Simulation summary

* K2TlGaF6 [No. 148], Se incorporated on the F sublattice, 1 out of 18: PBEsol net spin moment of the cell 1 μB, largest spin moment on one atom 0.443 μB
* La3InSn3 [No. 12]: PBEsol elastic Debye temperature 218.9 K
* copper cobaltite spinel, neutral O monovacancy, cell size N_atoms = 28: r²SCAN density of states within about 0.4 eV of the Fermi level 0.578 states/eV per atom, spin polarisation near the Fermi level -38.97 %, net spin moment of the cell 2.001 μB, largest spin moment on one atom 0.421 μB
* AgPb2ClBr4 [No. 12]: MACE-MPA-0+D3(BJ) (machine-learned potential) (remark: without LO-TO splitting) top optical phonon 171 cm⁻¹
* open-framework silicon (Si24) [No. 63], substitutional Co impurity (site 1 of 3), 1 out of 60: r²SCAN substitution energy 2.16 eV
* Ca3SbBr3 [No. 221], Si incorporated on the Sb sublattice, 1 out of 4: r²SCAN substitution energy 2.76 eV
* Hf2Te [C2/m], (100) surface, 22.6 Å film: HSE06 density of states within about 0.2 eV of the Fermi level 0.446 states/eV per atom
* HfAgGe2 [P4/nmm], Al substituting for Ge (next to 4 Ge and 4 Hf), 1 in 16: AM05 (remark: doubtful: it includes the strain energy of another functional's geometry) substitution energy 0.16 eV
* Sr2Pd4Zn5 [No. 69]: HSE06 density of states within about 0.4 eV of the Fermi level 0.298 states/eV per atom
* Rb4IrO4 [I4/m], (100) surface, 12.2 Å film: LDA (remark: not the ground state; doubtful: it includes the strain energy of another functional's geometry) surface energy 0.69 J/m²
* LaCo2Zn5, slab cut parallel to the (010) plane, film thickness ~7 Å, plane indexed on the ordered lattice, Cd replacing the outermost Zn atoms: HSE06 work function 3.72 eV
* Ba2SrGe6(100) surface [No. 71], 7.0-Å-thick slab: HSE06 calculated band gap 0.00 eV
* LiZrRhSn [No. 216], Co incorporated on the Rh sublattice, 1 out of 8: r²SCAN+rVV10 calculated widest gap near the Fermi level 1.270 eV, calculated gap between filled and empty levels 1.270 eV
* orthorhombic bismuth fluoride(100) surface, 6.5-Å-thick slab: vdW-DF3-opt1 calculated band gap 4.82 eV
* W3B2 [P4/mbm], C substituting for B, 1 in 12: HSE06 density of states within about 0.4 eV of the Fermi level 0.352 states/eV per atom
* MgCu4Bi [F-43m], Sn substituting for Bi, 1 in 4: PET-OMAD-S (machine-learned potential) substitution energy -0.57 eV
* ordered Mg0.25Zn0.75S0.5Te0.5 [No. 6]: r²SCAN lattice constant a 6.675 Å, lattice constant b 4.090 Å, lattice constant c 7.248 Å, β of the conventional cell 90.44 °
* GdPd2In [Fm-3m], Hf substituting for Gd, 1 in 8: PBEsol+DMFT largest lasting moment of a d shell in the paramagnet 0.014 μB, largest instantaneous moment of a d shell 0.743 μB
* In3AsSb2 [P1], neutral Sb-on-In antisite (next to 3 As, 2 In and 1 Sb), 36-atom cell, from the pure elements: r²SCAN (remark: doubtful: it includes the strain energy of another functional's geometry) defect formation energy 0.47 eV
* FeCo4Ni8(100) surface [No. 12], 11.7-Å-thick slab: BEEF-vdW work function 4.69 eV
* NbW2S3TeSe2 [No. 8]: HSE06+D3(BJ) calculated band gap 0.00 eV
* Ba2IrO4 [No. 123], neutral Ba monovacancy, cell size N_atoms = 28: HSE06 (remark: not the ground state) calculated widest gap near the Fermi level 0.749 eV, calculated gap between filled and empty levels 0.000 eV, net spin moment of the cell 10 μB, largest spin moment on one atom 1.135 μB [experiment: Ba2IrO4 (I4/mmm): band gap = 0.11 eV (film, 295 K, optical absorption edge)]
* ordered CrHf0.5Zr0.5N2 [No. 160], Ni incorporated on the Cr sublattice (site 1 of 2), 1 out of 8: PBEsol (remark: doubtful) density of states within about 0.4 eV of the Fermi level 0.474 states/eV per atom, spin polarisation near the Fermi level -3.20 %, net spin moment of the cell 17.16 μB
* IrZnIn2 [No. 194], neutral Ir-on-In antisite defect, relative to the pure elements, supercell of 32 atoms: BEEF-vdW (remark: doubtful: it includes the strain energy of another functional's geometry) defect formation energy -0.12 eV
* K2Pb2AsSb [P3m1], (11-20) surface, 4.4 Å film: PBEsol ionization potential 2.62 eV
* Ba3LaO4(100) surface [No. 139], 10.7-Å-thick slab: r²SCAN density of states within about 0.2 eV of the Fermi level 0.398 states/eV per atom
* ScZrRuIr [No. 216], Nb incorporated on the Sc sublattice, 1 out of 8: r²SCAN density of states within about 0.4 eV of the Fermi level 0.547 states/eV per atom
* Zr4RhGa(100) surface [No. 97], 6.6-Å-thick slab: HSE12 calculated band gap 0.00 eV
* BaYBi(100) surface [No. 139], 9.8-Å-thick slab: optB88-vdW calculated band gap 0.00 eV
* tetragonal thallium monosulfide [No. 140], Ge incorporated on the Tl sublattice (4-fold site), 1 out of 16: optB88-vdW (remark: doubtful: it includes the strain energy of another functional's geometry) substitution energy -0.46 eV
* NbMo, (110) film, about 9 Å thick, with Ti for the outermost Nb: BEEF-vdW work function 4.45 eV
* cattierite (cobalt disulfide), (001) facet, 8.1-Å-thick slab: PBEsol net moment 0.00 μB per atom